AlGaNP (11-20) (space group P3m1) (d_slab = 7.0 Å) was studied in DFT-r2SCAN (remark: doubtful: it includes the strain energy of another functional's geometry), where its surface energy equals 0.5 J/m2.
Co2VTiSi2 (0 1 0) (space group P2_1/m) (d_slab = 7.3 Å) was studied in PET-OMat-S (machine-learned potential), where its surface energy equals 2.6 J/m2.
NiRuGe2 (0 0 1) (space group P2_1/m) (d_slab = 18.9 Å) was studied in DFT-PBE, where its mean density of states in a window of roughly ±0.2 eV centred on EF equals 0.399 states/eV per atom.
Within HSEsol, InTe (1 0 1) (space group I4/mcm) (d_slab = 10.8 Å) is found to have a VBM depth below vacuum of 4.4 eV.
CGeSi4 (1 0 0) (space group Imm2) (d_slab = 7.2 Å) was studied in DFT-PBEsol, where its avg. NN distance rNN equals 2.138 angstrom, its vertical distance between the film's topmost and bottommost nuclei equals 6.238 angstrom and its minimum nearest-neighbour distance equals 1.857 angstrom.
The (11-20) surface of InAlN2 (space group P3m1) (9.9 Å film) was studied in PBE+rVV10L, where its VBM depth below vacuum equals 5.3 eV.
SiO2 (space group Pna2_1) was studied in HSE06@PBE, where its calculated widest DOS gap near the Fermi level EF equals 7.512 eV and its calculated occupied-unoccupied gap equals 7.512 eV. As measured, SiO2 (α-quartz, P3121) has a band gap of 8.9 eV.
Within DFT-r2SCAN, Sn substituting for Sb in a sheet of ScSbSeTe2 (1 in 7) (remark: doubtful) is found to have a work function φ of 5.3 eV.
Within DFT-PBEsol, Ti5VC6 (space group C2/m) is found to have an average volume per atom of 10 Å^3/atom.
Mo4GaS8 (space group F-43m) was studied in DFT-PBE, where its largest local magnetic moment (spin contribution) equals 0.139 μ_B.
Al3As2Sb (0 1 0) (space group Imm2) (d_slab = 18.8 Å) was studied in PW91 (remark: doubtful: it includes the strain energy of another functional's geometry), where its surface energy equals 0.7 J/m2.
A sheet of ordered InTe0.25Se0.25S0.5 (space group Pm) (1-layer-thick film) was studied in HSE06@PBE (remark: doubtful), where its VBM depth below vacuum equals 6.2 eV.
Nb4N5 (space group I4/m) was studied in rev-vdW-DF2, where its calculated band gap equals 0.0 eV.
Within rev-vdW-DF2, the Ti_Sc defect in Sc2Ge2S5 (space group P-3m1) (sublattice concentration 1/8) is found to have a substitutional energy of 1.9 eV.
Within PET-OMAD-S (machine-learned potential), HfN (10-10) (space group P6_3/mmc) (d_slab = 5.5 Å) is found to have a surface energy of 1.9 J/m2.
NiAs-type CrSb was studied in DFT-PBEsol, where its formation energy equals 0.1 eV per atom. Experiment gives it a formation enthalpy of -6 kJ/mol (give or take 0.028, at 298 K, by direct synthesis calorimetry).
Within DFT-r2SCAN, cubic spinel In2ZnO4 is found to have a calculated widest DOS gap near the Fermi level EF of 1.934 eV and a calculated occupied-unoccupied gap of 1.934 eV.
A neutral Zr vacancy (next to 5 C and 1 N) in Zr2CN (space group P4/mmm) (48-atom cell) was studied in DFT-PBE, where its average outward breathing displacement of the defect's nearest neighbours equals 0.086 angstrom and its displacement d_max of the most displaced host atom equals 0.160 angstrom.
Within MACE-MPA-0 (machine-learned potential), Sc2Ga2PN3 (space group I4/mmm) is found to have an average volume per atom of 13 Å^3/atom.
AlNbTiC (11-20) (space group P-6m2) (d_slab = 6.2 Å) was studied in MACE-MPA-0 (machine-learned potential), where its surface energy equals 2.3 J/m2.
Within PBE0@PBE, a sheet of antimonselite (Sb2Se3) (2-layer slab) is found to have an E_vac − E_CBM of 3.8 eV. In the lab, Sb2Se3 (Pnma) shows an electron affinity of 4.15 eV.
Within EAM (force field), Ag3Pd (11-20) (space group P-6m2) (d_slab = 5.6 Å) is found to have a surface energy of 1.2 J/m2.
Within optB86b-vdW, a sheet of ordered GeSe0.5S0.5 (remark: doubtful: it includes the strain energy of another functional's geometry) is found to have an alloy formation energy referenced to the corresponding GeSe and GeS sheets of 5.750 meV per atom.
The Sn_Ta defect in VTaO5 (space group Pnma) (sublattice concentration 1/4) was studied in SCAN (remark: doubtful), where its total spin moment ms of the cell equals 1 μ_B.